{"formula": "InAl2As3", "sg": "No. 44", "case": "-3.6% biaxial strain in the (001) plane", "xc": "AK13", "calculated smallest direct gap [eV]": 2.329}
{"formula": "In3Ga4PAs6", "sg": "No. 8", "xc": "HISS", "calculated smallest direct gap [eV]": 1.378, "hole mass (harmonic mean over directions) [m_e]": 0.166}
{"formula": "Sr4As2BrI", "sg": "No. 166", "xc": "r²SCAN0+SOC", "calculated smallest direct gap [eV]": 3.021}
{"formula": "In3AlN4", "sg": "R3m", "xc": "GW (G0W0@r²SCAN)", "calculated smallest direct gap [eV]": 0.715}
{"formula": "LiAuH2", "sg": "No. 166", "case": "-2% uniaxial strain along [11-20]", "xc": "HSE", "calculated smallest direct gap [eV]": 1.156, "energy relative to the unstrained cell [meV/atom]": 0.652, "uniaxial stress, positive in tension [GPa]": -0.991}
{"formula": "Mg3BN3", "sg": "No. 123", "case": "-2% biaxial strain in the (001) plane", "xc": "r²SCAN", "calculated smallest direct gap [eV]": 1.027}
{"formula": "RbBiSeTe", "sg": "R3m", "xc": "HSE", "calculated smallest direct gap [eV]": 1.901}
{"formula": "AgSnBr3", "sg": "No. 1", "xc": "HSE", "calculated smallest direct gap [eV]": 3.389}
{"formula": "Bi3InS6", "sg": "R3m", "case": "+1.5% biaxial strain in the (0001) plane", "xc": "DD-RSH-CAM+SOC", "calculated smallest direct gap [eV]": 0.798}
{"formula": "CaMg5Sb4", "sg": "No. 164", "xc": "HSEsol", "calculated smallest direct gap [eV]": 1.837}
{"formula": "Ba2LaNbO6", "sg": "No. 148", "xc": "GAM", "calculated smallest direct gap [eV]": 3.192}
{"formula": "CaO3", "sg": "No. 41", "case": "+0.5% biaxial strain in the (001) plane", "xc": "HSE", "calculated smallest direct gap [eV]": 4.669}
{"formula": "BeZnS2", "sg": "No. 115", "case": "+1.5% biaxial strain in the (001) plane", "xc": "HSE", "calculated smallest direct gap [eV]": 4.179}
{"formula": "Cd4HgSeTe4", "sg": "No. 82", "xc": "HSE", "calculated smallest direct gap [eV]": 1.142}
{"formula": "MgHgO2", "sg": "R-3m", "case": "-1% uniaxial strain along [1-100]", "xc": "GGA-PBEsol", "calculated smallest direct gap [eV]": 2.272}
{"formula": "Al2Tl2SSe3", "sg": "No. 156", "case": "-1% biaxial strain in the (0001) plane", "xc": "HISS", "calculated smallest direct gap [eV]": 1.941, "energy relative to the unstrained cell [meV/atom]": 1.893, "mean in-plane stress, positive in tension [GPa]": -1.355}
{"formula": "MgIn2SeS3", "sg": "No. 1", "xc": "PBEsol+D3(BJ)", "calculated smallest direct gap [eV]": 1.659}
{"formula": "Ba2ZrSnO6", "sg": "No. 225", "xc": "HSE", "calculated smallest direct gap [eV]": 5.992, "experimental value": "BaZr0.5Sn0.5O3 (alloy, Pm-3m): band gap = 4.2 eV (UV-vis diffuse reflectance at room temperature)"}
{"formula": "CsInBr3", "sg": "No. 44", "case": "-1.5% biaxial strain in the (001) plane", "xc": "r²SCANh", "calculated smallest direct gap [eV]": 3.676}
{"formula": "GaAlPBi", "sg": "No. 115", "case": "on the lattice of GaAlPSb", "xc": "mBEEF", "calculated smallest direct gap [eV]": 0.239}
{"formula": "ScTaO4", "sg": "No. 12", "xc": "r²SCAN", "calculated smallest direct gap [eV]": 4.692}
{"formula": "SrGa4Se7", "sg": "No. 15", "xc": "vdW-DF2", "calculated smallest direct gap [eV]": 0.293}
{"formula": "SiGe", "sg": "No. 51", "case": "+3% biaxial strain in the (010) plane", "xc": "r²SCAN", "remark": "doubtful: the gap is so narrow that the bands may be crossed or inverted", "calculated smallest direct gap [eV]": 0.534}
{"formula": "Zr2N2Se", "sg": "No. 194", "case": "at 8 GPa", "xc": "HSE", "calculated smallest direct gap [eV]": 2.526}